DFT results

crystal  space group  system  theory  remark  result  lab value
TiSi  Cmmm, No. 65  (010)-oriented surface, slab thickness = 4.1 Å  revPBE  -  specific surface energy 1.01 J/m²  -
cubic TaC  -  (001)-oriented surface, slab thickness = 13.3 Å  DFT (PBE)  -  vacuum work function 3.57 eV  work function = 4.3 eV ((001) face, experiment quoted from Aizawa)
NiIrPd2Si8  P2/m, No. 10  -  PET-OMat-S (machine-learned potential)  doubtful: it relaxed to a cell whose proportions differ from the given one's by over 8%  enthalpy of formation -0.32 eV/atom  -
ZrHf4CN4  Cm, No. 8  neutral N vacancy (site 1 of 4), 30 atoms/cell  DFT (PBE)  -  mean density of states in a window of roughly ±0.4 eV centred on E_F 0.276 states/eV per atom  -
InAu3  Pmmn, No. 59  (001)-oriented surface, slab thickness = 10.2 Å  DFT (PBE)  doubtful: it includes the strain energy of another functional's geometry  specific surface energy 0.45 J/m²  -
LiAgMgC2O6  P1  -  r2SCAN+rVV10  -  electron effective mass m* 0.85 m0  -
TiZrTe2Se2  -  two-dimensional crystal  r2SCAN+SOC  doubtful: it includes the strain energy of another functional's geometry  enthalpy of formation -1.13 eV/atom  -
NaSn2As2  R-3m  (11-20) surface, 6.1 Å film  r2SCAN meta-GGA  doubtful: it includes the strain energy of another functional's geometry  specific surface energy 0.66 J/m²  -
SiC  C2/m, No. 12  -  DFT (PBEsol)  -  average volume per atom 10.7 Å³/atom  SiC (R3m): volume = 10.36 Å³/atom (diffraction)
La2Si3N4O3  P-421m  (100) surface, 3.9 Å film  DFT (PBEsol)  -  electron affinity (EA) 1.89 eV  -
CoCuSi2  Pmn21  -  MACE-MPA-0 (machine-learned potential)  without LO-TO splitting  highest phonon wavenumber at q = 0 (without LO–TO splitting) 345 cm^-1  -
ordered Hf0.5Zr0.5O2  P21/m, No. 11  neutral Hf on the Zr site, 24 atoms/cell  DFT (PBEsol)  -  average outward relaxation of the first-neighbor shell around the defect -0.011 Å; maximum change in position of a host atom 0.011 Å  -